DFT results

When GeNiPtSi (Pmn21) is calculated with PET-OMat-S (machine-learned potential), the atomic volume is 14.6 Å3/atom.
We ran PBE+D3(BJ) on WTaO4 (P-6m2) and found that its atomic volume is 12.0 Å3/atom.
When AlBNP (Cm) (-0.5% uniaxial deformation along [001]) is calculated with r²SCAN, the atomic volume is 12.0 Å3/atom.
When Cs4PbSe6Sn (Cm) ((001) plane strained biaxially by +3%) is calculated with PET-OMat-S (machine-learned potential), the atomic volume is 45.4 Å3/atom.
When Ga7P2As5 (R3m) is calculated with GFN1-xTB (tight binding), the atomic volume is 23.5 Å3/atom.
When As2CuP2Pd5 (Fmm2) ((010) plane strained biaxially by +1.2%) is calculated with PET-OMat-S (machine-learned potential), the atomic volume is 18.2 Å3/atom.
When AsGaIn3PSb2 (Pmm2) is calculated with r²SCAN, the atomic volume is 29.5 Å3/atom.
When unstrained KZnF3 (Pm-3m) is measured, the volume is 13.29 Å³/atom (diffraction). We ran PBE+D3 on perovskite potassium trifluorozincate (Pm-3m) (-2% uniaxial deformation along [001]) and found that its atomic volume is 14.0 Å3/atom.